Computed values

[r²SCAN] beta-Al2TiO5 (Cmcm), -2% uniaxial strain along [001]: E_strain = 3.263 meV atom⁻¹, uniaxial stress (+ tensile, − compressive) = -5.300 GPa
[r²SCAN] Cd2 Mg1 Se4 Zn1 (P-42m): lowest zone-centre optic mode frequency (negative when imaginary) = 44.26 cm⁻¹
[SevenNet-0 (machine-learned potential)] TaZnAl2 (I-4m2): C44 = 30.56 GPa, Poisson's ratio (Voigt–Reuss–Hill average) = 0.397, polycrystalline P-wave velocity = 4.698 km s⁻¹, polycrystalline transverse sound velocity = 1.942 km s⁻¹, elastic-constant Debye temperature T_D = 261.5 K
[r²SCAN] K1 Te2 Y1 (R3m): lowest zone-centre optic mode frequency (negative when imaginary) = 85.42 cm⁻¹, average κ_L at 300 K = 2.917 W/mK, lattice thermal conductivity κ_⊥ (normal to c) at 300 K = 3.610 W/mK, lattice thermal conductivity κ_L along c at 300 K = 1.533 W/mK, orientation-averaged phonon thermal conductivity at 300 K for isotopically pure material = 2.965 W/mK
[r2SCAN-L] half-Heusler MgPtSb, +0.5% biaxial strain in the (110) plane: mean atomic volume = 21.1 Å3/atom
[GGA-PBEsol] K1 P3 (I4/mcm) (remark: without LO-TO splitting): highest Γ-point phonon frequency = 777 cm⁻¹
[PBEsol+SOC] MnBeGeSiAs4 (I-4): net magnetic moment μ = 0.62 Bohr magnetons per atom
[GGA-PBEsol] B1 cadmium sulfide (remark: doubtful: the gap is so narrow that the bands may be crossed or inverted): computed minimum direct energy gap = 1.837 eV; vs lab value: CdS (P63mc): band gap 2.58 eV (at 1.3 K)